formula & space group & case & theory & remark & result & experiment \\
\hline
V2SiO4 & Fd-3m & temperature: 600 & Boltzmann equation in r2SCAN+U & without scattering by spins & isotropically averaged lattice contribution to the thermal conductivity at 600 K (DFT+U, r2SCAN functional) 15.1 W/m-K; κ$_{lat}$ along the lowest-conductivity axis (T = 600 K, BTE, r²SCAN+U) 15.07 W/m-K; ratio of κ$_{ph}$ along the most conductive direction to that along the least conductive (600 K, Boltzmann equation, r²SCAN+U) 1.00 & - \\
Nb$_{4}$As$_{3}$Se(10$\bar{1}$3) surface & P$\bar{6}$m2 & - & DFT (PBEsol) & - & surface energy 1.9 J/m^2 & - \\
Pb$_{2}$TiVO$_{6}$ & I4mm & - & HSE06 hybrid DFT & - & calculated min. direct gap 3.34 eV & - \\
Ba$_{3}$BiN$_{6}$ & Pm$\bar{3}$ & - & r2SCAN meta-GGA & - & average volume per atom 31 Å3/atom & - \\
orthorhombic MgSiN$_{2}$ & - & - & r2SCAN, for one domain at 0 K & - & magnitude of the longitudinal piezoelectric coefficient d$_{33}$ along c 5.9 pC/N & - \\
Sr$_{2}$AgCu$_{2}$V$_{3}$O$_{12}$ & I4$_{1}$/a & - & r2SCAN+U & - & shear modulus G 32 GPa; modulus of elasticity in tension 88 GPa & - \\
Ca$_{3}$La$_{7}$Ce$_{3}$N$_{13}$ & R3 & temperature: 600, bands: hse06, carriers: electrons, doping: 19 & strained cells' levels (r2SCAN, without spin-orbit coupling) & - & deformation potential constant E$_{1}$ for electrons 3.2 eV & - \\
TaAlSi & Cmcm & - & r2SCAN meta-GGA & - & density 8.57 g/cm^3; formation energy with respect to competing phases 93 meV per atom; atomisation energy per atom 5.74 eV/atom; density of states at the Fermi energy 0.21 per eV per atom & - \\
2H-WSe2 & P63/mmc & (0001) surface & r2SCAN+rVV10 & - & ionization potential (IP) 5.2 eV & ionisation energy 5.3 eV ((0001) face, photoemission) \\
LiNiGa & P$\bar{3}$m1 & spin-orbit: if heavy & phonons alone in r2SCAN, at 300 K & - & ρ$_{ph}$(300 K) from r2SCAN with any SOC correction 9.28 μΩ cm; r2SCAN electron mean free path at 300 K, including any spin-orbit correction 10.3 nm & - \\
As$_{2}$O$_{2}$S & P1 & - & r2SCAN+rVV10 & - & net magnetization 0.0 μ_B/atom & - \\
Zn$_{6}$Ge$_{5}$SiAs$_{12}$ & C2 & - & r2SCAN meta-GGA & - & average volume per atom 22 Å3/atom & - \\
HfTaCo$_{2}$SnBi & P$\bar{4}$m2 & - & r2SCAN meta-GGA & - & shear modulus G 84 GPa; modulus of elasticity in tension 213 GPa & - \\
BaCu6O4 & P21/c & temperature: 300 & r2SCAN+U & - & lattice thermal conductivity along the most conductive direction at 300 K (BTE, r2SCAN+U) 0.70 W/m-K; average κ$_{L}$ at 300 K without isotope scattering (r2SCAN+U, phonon BTE) 0.65 W/m-K; relative weight of four-phonon processes in the scattering of heat-conducting phonons at 300 K (r2SCAN+U Boltzmann transport) 23.3 %; phonon mean free path at 50% cumulative lattice thermal conductivity at 300 K (BTE, r2SCAN+U) 5.3 nm; lattice thermal conductivity along the a axis at 300 K from the Boltzmann transport equation with r2SCAN+U 0.57 W/m-K; b-axis κ$_{L}$ at 300 K from the phonon BTE with r2SCAN+U 0.67 W/m-K & - \\
Cu2PdO3 & C2/c & - & r2SCAN+U & - & shear modulus G 38 GPa; modulus of elasticity in tension 105 GPa & - \\
CdInAsS & R3m & - & strained cells' levels (r2SCAN, without spin-orbit coupling) & - & deformation potential constant E$_{1}$ for electrons 5.1 eV & - \\
MnAl$_{4}$C$_{2}$ & C2/m & - & r2SCAN meta-GGA & - & max. atomic moment 3.77 Bohr magnetons; saturation magnetization 0.00 T; absolute value of the spin polarization at E$_{F}$ 0.00 %; energy by which FM order is favored over the best competing order -22 meV per magnetic atom & - \\
MnSn$_{4}$ & Im$\bar{3}$m & - & r2SCAN meta-GGA & - & ΔH$_{f}$ 0.1 eV/atom & - \\
HfZr3N4 & Pm-3m & - & r2SCAN meta-GGA & - & shear modulus G 161 GPa; modulus of elasticity in tension 403 GPa & - \\
NaPt$_{2}$Be$_{2}$ & I4/mmm & spin-orbit: if heavy & Eliashberg theory (on r2SCAN's linear response, with PBEsol's spin-orbit correction) & - & isotropic Eliashberg T$_{c}$ (r2SCAN, SOC-corrected where applicable) 3.7 K; anisotropic Eliashberg T$_{c}$ (r2SCAN, with any spin-orbit correction) 7.4 K; λ$_{ep}$ (r2SCAN, with any SOC correction) 0.70; logarithmic moment ω$_{log}$ of the Eliashberg spectral function at the r2SCAN level, after any spin-orbit correction 14.6 meV; Sommerfeld constant from r2SCAN with any spin-orbit coupling correction included 4.73 mJ/(mol K²); London magnetic penetration depth of the defect-free crystal (r2SCAN plus any SOC correction) 50 nm & - \\
CsGaTe$_{2}$(110) surface & C2/c & - & r2SCAN+rVV10 & - & surface energy 0.2 J/m^2 & - \\
La$_{3}$BiSe$_{3}$ & Pm$\bar{3}$m & - & r2SCAN+rVV10 & - & net magnetization 0.0 μ_B/atom & - \\
Ti$_{3}$Co$_{3}$BeB$_{2}$ & P$\bar{6}$2m & spin-orbit: if heavy & r2SCAN meta-GGA & - & logarithmic moment ω$_{log}$ of the Eliashberg spectral function at the r2SCAN level, after any spin-orbit correction 23.3 meV; λ$_{ep}$⟨(ħω)²⟩ in r²SCAN, including any correction for spin–orbit coupling 319 meV² & - \\
Zr$_{3}$SeS$_{5}$ & Pmn2$_{1}$ & - & r2SCAN meta-GGA & - & high-frequency dielectric constant ε$_{∞}$ 9.12 & - \\
Sc2Zr8Ir9AuSb10 & Cm & (001) surface & r2SCAN+rVV10 & may be polar & surface energy 1.9 J/m^2 & - \\
YMg$_{3}$Si$_{4}$ & Amm2 & - & r2SCAN meta-GGA & - & ΔH$_{f}$ -0.2 eV/atom & - \\
CaMg$_{3}$Co$_{2}$H$_{12}$ & P$\bar{4}$m2 & - & r2SCAN meta-GGA & - & net magnetization 0.0 μ_B/atom & - \\
LiSiBO$_{4}$ & I$\bar{4}$ & - & r2SCAN meta-GGA & - & average volume per atom 9 Å3/atom & volume 9.29 Å³/atom (diffraction) \\
Co$_{3}$Sn$_{4}$Ge$_{3}$ & Im$\bar{3}$m & - & r2SCAN meta-GGA & - & shear modulus G 41 GPa; modulus of elasticity in tension 109 GPa & - \\
RbSn$_{3}$Sb$_{3}$ & Cmc2$_{1}$ & - & r2SCAN meta-GGA & - & r2SCAN Boltzmann-transport lattice thermal conductivity κ$_{l}$ along the best-conducting direction at 300 K 1.25 W/m-K & - \\
Sc15Os5C19 & Cm & - & r2SCAN+rVV10 & - & highest plasma frequency ω$_{p}$ in any direction 1.88 eV; plasma frequency anisotropy ω$_{p}$,max/ω$_{p}$,mid 1.0 & - \\
KCoPt$_{2}$O$_{6}$(0001) surface & P$\bar{3}$1m & nonmagnetic calculation & r2SCAN+U & - & surface energy 0.4 J/m^2 & - \\